Computed values

lithium hydride (LiH) in R-3m, no. 166, neutral Li self-interstitial, under -2.4% of biaxial strain in the (111) plane, 54-atom cell by DFT (PBEsol) -> computed largest spacing between adjacent energy levels near the Fermi level 2.792 eV, computed electronic gap between occupied and empty levels 0.000 eV
Sc4InAl3N8 in C2/m, neutral H interstitial, 48-atom cell by DFT (PBE) -> computed largest spacing between adjacent energy levels near the Fermi level 1.061 eV, computed electronic gap between occupied and empty levels 0.000 eV
ordered Mg0.5Cd0.25Zn0.25O in R3m, no. 160 by DFT-LDA -> computed largest spacing between adjacent energy levels near the Fermi level 1.178 eV, computed electronic gap between occupied and empty levels 1.178 eV
SnSSe in P3m1, no. 156 by HSE06@PBE -> computed largest spacing between adjacent energy levels near the Fermi level 1.219 eV, computed electronic gap between occupied and empty levels 1.219 eV [measured: SnSSe (alloy, P-3m1): band gap = 1.59 eV (nanostructure, diffuse reflectance)]
CrMoS4 in P-6m2, no. 187, As substituting for S (next to 3 Cr), 25% As by B3LYP -> computed largest spacing between adjacent energy levels near the Fermi level 0.419 eV, computed electronic gap between occupied and empty levels 0.419 eV, total spin magnetic moment of the cell 1 μ_B, largest local spin magnetic moment μ_spin 1.458 μ_B
Cd2Zn4S3Te3 in Cm, Hg substituting for Cd (next to 2 S and 2 Te), 1 in 6 by HSE06@PBE -> computed largest spacing between adjacent energy levels near the Fermi level 1.346 eV, computed electronic gap between occupied and empty levels 1.346 eV
ordered GeS0.25Te0.75 in Cm, no. 8 by DFT (PBE) -> computed largest spacing between adjacent energy levels near the Fermi level 0.352 eV, computed electronic gap between occupied and empty levels 0.352 eV
SnSiO4 in Cmmm, neutral O interstitial, 24-atom cell by PBE0@PBE -> computed largest spacing between adjacent energy levels near the Fermi level 4.972 eV, computed electronic gap between occupied and empty levels 4.972 eV
Zn5MgS6 in P3m1, no. 156, I substituting for S (site 4 of 6), 1 in 18 by PBE+D3(BJ) -> computed largest spacing between adjacent energy levels near the Fermi level 1.758 eV, computed electronic gap between occupied and empty levels 0.000 eV
lithium metatitanate (Li2TiO3) in Immm, no. 71, neutral vacant Ti site, 30-atom cell by DFT (PBE) -> computed largest spacing between adjacent energy levels near the Fermi level 2.894 eV, computed electronic gap between occupied and empty levels 0.000 eV
AlGa2ScO6 in R3, no. 146 by DFT (PBE) -> computed largest spacing between adjacent energy levels near the Fermi level 3.692 eV, computed electronic gap between occupied and empty levels 3.692 eV
ordered Mg0.75Cd0.25F2 in P2/m, no. 10 by mBJ -> computed largest spacing between adjacent energy levels near the Fermi level 8.216 eV, computed electronic gap between occupied and empty levels 8.216 eV
GaAlAsSb in Pmm2 by LAK -> computed largest spacing between adjacent energy levels near the Fermi level 0.722 eV, computed electronic gap between occupied and empty levels 0.722 eV
NiK2O2 in I4/mmm, no. 139, under -1% of biaxial strain in the (001) plane by PBE+U -> computed largest spacing between adjacent energy levels near the Fermi level 2.119 eV, computed electronic gap between occupied and empty levels 2.119 eV
hafnium chloronitride (HfNCl) in R-3m, no. 166, under +1.6% of biaxial strain in the (0001) plane (on the ordered crystal's own axes) by HSE06@PBE -> computed largest spacing between adjacent energy levels near the Fermi level 3.370 eV, computed electronic gap between occupied and empty levels 3.370 eV [measured: unstrained HfNCl (β, R-3m): band gap = 3.5 eV (indirect, approximate)]
SiGe in Cm by DFT (PBE) -> computed largest spacing between adjacent energy levels near the Fermi level 0.519 eV, computed electronic gap between occupied and empty levels 0.519 eV [measured: Si0.5Ge0.5 (alloy, amorphous): optical gap = 1.43 eV (film, hydrogenated a-Si,Ge:H, about 50 at.% Ge, magnetron sputtered, Tauc plot)]
monoclinic HfO2 in P21/c by r2SCAN meta-GGA -> computed largest spacing between adjacent energy levels near the Fermi level 4.535 eV, computed electronic gap between occupied and empty levels 4.535 eV [measured: band gap = 5.7 eV (monoclinic)]
hafnium germanate (HfGeO4) in C2/c, no. 15, neutral vacant Ge site, 24-atom cell by HSE06@PBE -> computed largest spacing between adjacent energy levels near the Fermi level 3.414 eV, computed electronic gap between occupied and empty levels 2.106 eV, total spin magnetic moment of the cell 4 μ_B, largest local spin magnetic moment μ_spin 0.451 μ_B
Zn2MgO3 in I-4m2, no. 119, Cu substituting for Mg, 1 in 5 by DFT (PBEsol) -> computed largest spacing between adjacent energy levels near the Fermi level 0.492 eV, computed electronic gap between occupied and empty levels 0.000 eV [measured: Zn2MgO3 (alloy, P63mc): band gap = 3.99 eV (film, optical transmission)]
GeSi5 in P3m1, no. 156, neutral F at an interstitial site, 24-atom cell by WC -> computed largest spacing between adjacent energy levels near the Fermi level 0.542 eV, computed electronic gap between occupied and empty levels 0.000 eV
ordered InSe0.75S0.25 in P3m1, no. 156, neutral Se on the S site, 32-atom cell by HSE06@PBE -> computed largest spacing between adjacent energy levels near the Fermi level 1.167 eV, computed electronic gap between occupied and empty levels 1.167 eV
ordered Hf0.5Zr0.5O2 in P21, no. 4, neutral Zr on the Hf site, 24-atom cell by HSE06@PBE -> computed largest spacing between adjacent energy levels near the Fermi level 5.980 eV, computed electronic gap between occupied and empty levels 5.980 eV
ordered NaGa0.5Al0.5O2 in C2/m, no. 12, neutral vacant O site (next to 2 Al and 1 Ga), 32-atom cell by PBE0@PBE -> computed largest spacing between adjacent energy levels near the Fermi level 4.335 eV, computed electronic gap between occupied and empty levels 4.335 eV
Pb3Se2Te in C2/m, no. 12, Ga substituting for Pb (site 2 of 2), 1 in 15 by HSE06 hybrid DFT -> computed largest spacing between adjacent energy levels near the Fermi level 0.520 eV, computed electronic gap between occupied and empty levels 0.230 eV, total spin magnetic moment of the cell 1 μ_B, largest local spin magnetic moment μ_spin 0.203 μ_B